Computed values

[HSE] tetragonal BiGaIr2Nb2 (I-42d, No. 122) (remark: doubtful): hole effective mass (harmonic mean over directions) = 0.527 m_e
[r2SCAN+rVV10] tetragonal ZnCoTi2(110) surface (P4/mmm, No. 123), 8.5 Å slab: surface formation energy = 1.87 J m⁻²
[GGA-PBEsol] β-Sn (I41/amd): volume per atom = 26.9 Å^3/atom; vs lab value: volume = 27.05 Å³/atom (diffraction)
[PBEsol+DMFT] Li2PbMnCl6 (R-3): maximum long-time d-shell magnetic moment in the paramagnetic phase = 4.867 Bohr magnetons, largest unscreened (instantaneous) d-shell local moment = 4.880 Bohr magnetons
[HISS+SOC] monoclinic Ba4TeI4(110) surface (C2/m, No. 12), 9.2 Å slab (remark: doubtful: this k-mesh is coarse for a metal): VBM depth below vacuum = 2.71 eV
[revTPSS] Li3ClI2 (Imm2), (100) surface, 8.6 Å film: VBM depth below vacuum = 6.63 eV
[r2SCAN+rVV10] monoclinic Mo5V4 (C2/m, No. 12), neutral Vac_Mo (site 2 of 3), 36 atoms per supercell: average DOS within approximately ±0.4 eV of the Fermi level = 0.751 states/eV per atom
[GGA-PBEsol] tetragonal Bi2Ca3Sr2O2 (P-4m2, No. 115): hole effective mass (harmonic mean over directions) = 0.177 m_e, Hill-averaged shear modulus G_H = 28.45 GPa, polycrystalline Young's modulus (Hill) = 71.86 GPa, maximum zone-centre phonon frequency ω_max of the modelled cell = 419.4 1/cm, E_mix (ref. Sr5Bi2O2 and Ca5Bi2O2, both P4/mmm) = 10.68 meV atom⁻¹, Poisson's ratio (Voigt–Reuss–Hill average) = 0.263
[r2SCAN+D4] tetragonal BaLi2CsBr5 (P4/mmm, No. 123), S_Br (6-fold site), 1/20 substitution: substitution energy = 3.10 eV
[HSE] Y3Pd2Al7 (R-3m), Si substituting for Al (6-fold site), 3.57% Si: average DOS within approximately ±0.4 eV of the Fermi level = 0.386 states/eV per atom
[PBEsol+D3] orthorhombic Zn3CdSTe3 (Pmm2, No. 25): theoretical E_g = 1.04 eV
[HSE] trigonal AuLaAs(11-20) surface (P3m1, No. 156), 4.4 Å slab: theoretical E_g = 0.00 eV